tetragonal Li2B4O7 (space group I4_1cd); B3LYP; optical dielectric constant: 2.38
Heusler MnRu2Ge; BEEF-vdW; μ_spin(Mn): 3.13 μ_B [measured: ordered moment = 3.8 μB (for Mn, neutron diffraction)]
orthorhombic PbSrO3 (space group Pnma); BLYP; length of lattice vector a: 6.184 Å; unit-cell edge length b: 8.578 Å; c lattice constant: 6.020 Å [measured: a = 5.954 Å (powder, diffraction, on the paper's own axes)]
cubic MnRbF3; r2SCANh (remark: in its own antiferromagnetic order); net spin moment: 0.00 Bohr magnetons per atom
bismuthinite (Bi2S3) (space group Pnma); r2SCAN; E_f: -0.43 eV per atom [measured: formation enthalpy = -143 kJ/mol (298 K)]
EuCdGeSe4 (space group Ama2); vdW-DF-cx; μ_spin(Eu): 6.74 μ_B
tetragonal ScAg2 intermetallic (space group I4/mmm); RPBE; length of lattice vector a: 3.611 Å; c lattice constant: 9.090 Å [measured: a = 3.519, c = 8.992 Å (MoSi2 type)]
garnet-type Al2Co3Si3O12; optB86b-vdW; mean atomic volume: 9.4 A^3/atom [measured: volume = 9.40 Å³/atom (diffraction)]
orthorhombic bismuth iron oxide (Bi2Fe4O9) (space group Pbam); vdW-DF-cx; mean atomic volume: 13.2 A^3/atom [measured: volume = 13.43 Å³/atom (diffraction)]
cubic indium telluride (InTe) (space group Fm-3m); optB88-vdW; length of lattice vector a: 6.287 Å [measured: a = 6.177 Å (298 K)]
C40 TaSi2 (space group P6_422); OFR2; net spin moment: 0.00 Bohr magnetons per atom
NaVSi2O6 (space group C2/c); r2SCAN+U; rigidity modulus μ of the isotropic aggregate: 75.2 GPa; polycrystalline elastic modulus E: 188 GPa; ν (polycrystalline): 0.251; C11: 228 GPa; C12: 93.1 GPa; C13: 54.8 GPa
La4Cu6MnS10 (space group P-1); r2SCAN+D3 (remark: D3 may have made this false); mean atomic volume: 19.0 A^3/atom [measured: volume = 19.36 Å³/atom (diffraction)]
monoclinic AlLiSi2O6 (space group C2/c); rev-vdW-DF2; C33: 265 GPa; C44: 95.8 GPa; C66: 78.3 GPa
tetragonal Nd10OSe14 (space group I4_1/acd); AM05 (remark: 4f levels left out); computed bandgap: 1.33 eV
monoclinic H4B2O4 (space group P2_1/c); optB86b-vdW; length of lattice vector a: 7.209 Å; unit-cell edge length b: 7.637 Å; c lattice constant: 6.927 Å; unit cell parameter beta: 114.63 degrees